formula & space group & system & method & remark & result & experimental value \\
\hline
RuPd7 & Fm-3m & - & HSE06 hybrid DFT & - & electronic density of states near the Fermi level (within about 0.4 eV) 1.099 states/eV per atom & - \\
BaAg2Al2 & P4/nmm & - & r2SCAN meta-GGA & - & electronic density of states near the Fermi level (within about 0.4 eV) 0.576 states/eV per atom & - \\
Cs2SCl4Br2 & I4/mmm & - & r2SCAN+D3(BJ)+SOC & - & directional harmonic mean hole mass ⟨1/m$_{h}$*⟩⁻¹ 1.950 m_e & - \\
SrZnO$_{2}$ & P3$_{1}$21 & fluorine replacing oxygen (F$_{\mathrm{O}}$), 1 in 18 & r2SCAN meta-GGA & - & calculated largest gap near E$_{F}$ 2.524 eV; calculated gap between the highest occupied and lowest unoccupied levels 0.000 eV & SrZnO2 (Pnma): band gap = 3.95 eV (nanostructure, optical absorption edge) \\
(0001)-oriented Ag$_{3}$Zn$_{3}$In surface & P6$_{3}$/m & 9.3 Å film & DFT (PBEsol) & - & surface energy 0.8 J m-2 & - \\
Ba$_{2}$InGaO$_{5}$ & Ima2 & cadmium replacing gallium (Cd$_{\mathrm{Ga}}$), 1 in 4 & vdW-DF2 & doubtful: the moment doesn't fit the electron count, so bands are partly filled on this k-mesh & total magnetic moment per cell 0.778 Bohr magnetons; highest spin moment of any atom 0.113 Bohr magnetons & - \\
(10-10)-oriented TiTaAl surface & P6$_{3}$/mmc & 11.8 Å film & HSE12 & - & calculated E$_{g}$ 0.0 eV & - \\
ScCo$_{2}$Sn & P4/mmm & - & AM05 & - & magnetization M 0.2 μB/atom & ScCo2Sn (Fm-3m): saturation moment per atom = 0.255 μB (at 4.2 or 5 K) \\
Ta3AsP2 & P-6m2 & S substituting for P, 1 in 8 & DFT (PBEsol) & - & ΔE$_{sub}$ -0.2 eV & - \\
TiS$_{2}$ & I4$_{1}$/amd & cerium replacing titanium (Ce$_{\mathrm{Ti}}$), 1 in 8 & DFT (PBEsol) & - & unit cell dimension c 9.835 angstrom; avg. dopant–NN distance (6 neighbors) 2.673 angstrom; volumetric strain based on volume per atom 7.335 % & - \\
SrCa$_{2}$Cu$_{2}$ & P4/mbm & potassium replacing strontium (K$_{\mathrm{Sr}}$), 1 in 6 & r2SCAN meta-GGA & - & unit cell dimension a 7.965 angstrom; unit cell dimension c 4.425 angstrom; avg. dopant–NN distance (4 neighbors) 3.328 angstrom; volumetric strain based on volume per atom 0.407 % & - \\
RuRh$_{2}$Pd & R-3m & - & HSE12 & - & electronic density of states near the Fermi level (within about 0.2 eV) 0.668 states/eV per atom; mean carrier speed at the Fermi energy 7.321 10⁵ m/s & - \\
ScTaGa & P4/nmm & - & PET-OMat-S (machine-learned potential) & - & elastic stiffness c11 131.7 GPa; elastic stiffness c12 142.6 GPa; elastic stiffness c13 39.82 GPa; elastic stiffness c33 199.7 GPa; elastic stiffness c44 39.18 GPa & - \\
CdAl$_{4}$Sb$_{3}$AsSe & Pm & - & DFT (PBEsol) & - & density 4.435 g/cc; average distance from each atom to its closest neighbor 2.551 angstrom; unit cell dimension a 7.401 angstrom; lattice constant b 4.290 angstrom; unit cell dimension c 17.61 angstrom; conventional unit-cell parameter β 97.96 ° & - \\
(11-20)-oriented RaAs$_{2}$O$_{6}$ surface & P-31m & 9.9 Å film & r2SCAN+D3(BJ)-ATM & - & electron affinity (EA) 3.5 eV & - \\
Rh$_{3}$Co$_{3}$Al$_{2}$ & Pm & - & PBEsol+DMFT & - & maximum PM-phase persistent d-shell moment 1.439 Bohr magnetons; largest instantaneous d-shell moment m$_{inst}$ 1.849 Bohr magnetons; quasiparticle mass enhancement 3.544 & - \\